DFT results

According to r2SCAN, KLaFe(CN)6 (P-31c) has a Vzz(N) of -5.21 ×10²¹ V/m², a quadrupole asymmetry parameter for nitrogen of 0.04, a size of the N NMR quadrupolar coupling CQ of 2.57 MHz and a highest NQR transition frequency for N of 1.95 MHz.
At the r²SCAN+rVV10 level, Ag3TiTe4 (No. 215) shows a reflectivity (450 nm) of 22 %, a reflectivity (550 nm) of 34 %, a reflectivity (633 nm) of 30 % and a reflectivity (650 nm) of 29 %.
According to r2SCAN, Ba2Mg5Zn12 (No. 166) has a ΔEf of -0.13 eV/atom.
At the r2SCAN level, TmV6Sn6 (P6/mmm) shows a number of 5d electrons per thulium atom in filled states of 2.4, a centroid of the occupied Tm 5d PDOS (EF = 0) of -2.38 eV, a number of 3d electrons per vanadium atom in filled states of 4.0, a centroid of the occupied V 3d PDOS (EF = 0) of -1.43 eV, a number of 5s electrons per tin atom in filled states of 1.4 and a centroid of the occupied Sn 5s PDOS (EF = 0) of -7.70 eV.
According to r2SCAN, Y2NS (No. 194) has a ρλ along the worst axis of 57.0 ×10⁻¹⁶ Ω m².
According to r2SCAN, YCo4Al (P-6m2) has an interband part of Im ε(ω) at a photon energy of 0.5 eV of 96, an interband part of Im ε(ω) at a photon energy of 0.75 eV of 66, an interband part of Im ε(ω) at a photon energy of 1 eV of 51, an interband part of Im ε(ω) at a photon energy of 1.25 eV of 30, an interband part of Im ε(ω) at a photon energy of 1.5 eV of 27 and an interband part of Im ε(ω) at a photon energy of 2 eV of 18.
At the r²SCAN+rVV10 level, C10H22Cl4Cu2N2 (No. 14) shows a mh* along c of 4.6 m_0.
According to HSE06, Na2PtTeO6 (No. 163) has a calculated electronic band gap of 4.00 eV.
At the r²SCAN+U level, Mg3FeO4 (P-1) shows a shortest Mg–O bond length of 2.07 Å and a shortest Fe–O bond length of 2.12 Å.
According to r2SCAN, NaPtO3 (No. 148) has a transport spin polarization Pt of -99 %.
At the r2SCAN level, Ca3PtZn3 (No. 12) shows a number of 5d electrons per platinum atom in filled states of 9.5, a centroid of the occupied Pt 5d PDOS (EF = 0) of -3.21 eV, a number of 3d electrons per zinc atom in filled states of 10 and a centroid of the occupied Zn 3d PDOS (EF = 0) of -7.36 eV.
At the r2SCAN level, LiAg2Bi3S6 (No. 12) shows a mean atomic volume of 22.1 A^3/atom.
According to r2SCAN, DyIr2B2 (No. 70) has a mean imaginary part of the interband dielectric function from 800 to 2500 nm of 18.
At the r2SCAN level, NbFeNiRu (No. 47) (remark: metallic, and in good metals electrons carry most of the heat) shows a K/G of 2.39, a longitudinal elastic wave velocity (vl) of 5.95 km/s, a transverse elastic wave velocity vt of 3.08 km/s, an average acoustic velocity of 3.45 km/s, a θ_Debye of 433 K and a lower limit of lattice thermal conductivity of 1.2 W/mK.
At the r2SCAN level, AgZrVO5 (No. 15) shows a mean atomic volume of 14.4 A^3/atom.
According to r2SCAN, AgAuSe2 (No. 14) has a compression modulus of 44 GPa.
According to r²SCAN+rVV10, Cs2Ca2BiAs (No. 99) has an effective mass of electrons of 0.22 m_0.
According to r2SCAN, HfCo2Pd (No. 123) has a reflectivity (450 nm) of 58 %, a reflectivity (550 nm) of 59 %, a reflectivity (633 nm) of 55 % and a reflectivity (650 nm) of 54 %.
At the r2SCAN level, ScMnFeSi2 (No. 119) shows an unscreened Drude plasma frequency ħω_p of 3.62 eV, a smallest principal Drude plasma energy ħω_p of 3.16 eV, a lowest plasmon frequency of 18.37 eV, a plasmonic figure of merit −ε′/ε″ at 633 nm of 0.01, a solar absorptivity of the opaque material of 45 % and a T_lum (film thickness 10 nm) of 28 %.
At the r2SCAN level, LaMgAl (No. 186) shows a Re(ε) at 633 nm of 4.0 and an optical dielectric constant (imaginary part, 633 nm) of 21.
At the r²SCAN+rVV10 level, C7H7Cl2CuNO (No. 2) shows a mean atomic volume of 10.9 A^3/atom. Experiment gives C7H7Cl2CuNO (P-1) a volume of 11.59 Å³/atom (297 K, diffraction).
According to r2SCAN, SrHf2Pt2 (No. 139) has an elastic constant C11 of 188 GPa, an elastic constant C12 of 75.5 GPa, an elastic constant C13 of 77.5 GPa, an elastic constant C33 of 130 GPa, an elastic constant C44 of 37.0 GPa and an elastic constant C66 of 55.9 GPa.
According to HSE06, Sr2Fe3Sb(PO4)6 (No. 146) has a calculated electronic band gap of 4.00 eV.
According to r2SCAN, ScCu8In3 (No. 160) has a width of the hyperbolic region of 0.00 eV and a mean imaginary part of the interband dielectric function from 800 to 2500 nm of 63.
At the r2SCAN level, Ni4Rh5 (I4/mmm) shows a Vzz(Ni) of -0.78 ×10²¹ V/m², a quadrupole asymmetry parameter for nickel of 0.87, a size of the Ni NMR quadrupolar coupling CQ of 3.05 MHz and a highest NQR transition frequency for Ni of 1.71 MHz.
At the r²SCAN+rVV10 level, Li2TlReCl8 (No. 2) shows a distance to the convex hull of 69 meV/atom, a cohesive energy of 3.32 eV/atom, a crystal density of 3.99 g/cm^3 and a DFT+SOC formation energy of -1.293 eV/atom.
According to r2SCAN, W3NiRh4 (No. 139) has a N_5d(EF) of W in states/(eV·W atom) of 0.63, a N_3d(EF) of Ni in states/(eV·Ni atom) of 0.98 and a N_4d(EF) of Rh in states/(eV·Rh atom) of 0.47.
According to r2SCAN, LaMg2InSn (I4mm) has an unscreened Drude plasma frequency ħω_p of 3.49 eV, a smallest principal Drude plasma energy ħω_p of 3.08 eV, a lowest plasmon frequency of 11.95 eV, a solar absorptivity of the opaque material of 44 %, a T_lum (film thickness 10 nm) of 24 % and a width of the hyperbolic region of 0.00 eV.
At the r²SCAN+rVV10 level, C11H15NO4 (No. 4) shows a Vzz(N) of -2.82 ×10²¹ V/m², a quadrupole asymmetry parameter for nitrogen of 0.83, a size of the N NMR quadrupolar coupling CQ of 1.39 MHz and a highest NQR transition frequency for N of 1.33 MHz.
At the r2SCAN level, Sc4C2BiAs (No. 187) shows an unscreened Drude plasma frequency ħω_p of 4.53 eV, a smallest principal Drude plasma energy ħω_p of 0.17 eV, a lowest plasmon frequency of 13.55 eV, a solar absorptivity of the opaque material of 48 %, a T_lum (film thickness 10 nm) of 29 % and a width of the hyperbolic region of 0.49 eV.
At the r2SCAN level, MgPd15In4 (No. 123) shows a shortest Mg–Pd bond length of 2.78 Å, a NN Pd–Pd separation of 2.78 Å and a shortest Pd–In bond length of 2.82 Å.
According to r2SCAN, Ca4RhIn (No. 15) (remark: elastically unstable) has a crystal density of 3.52 g/cm^3.